First-principles data

Crystal & Theory & Mean atomic volume [Å³ per atom] & experiment \\
\hline
α-tin(II) selenide & r²SCAN & 28 & SnSe (Fm-3m): volume = 27.27 Å³/atom (diffraction) \\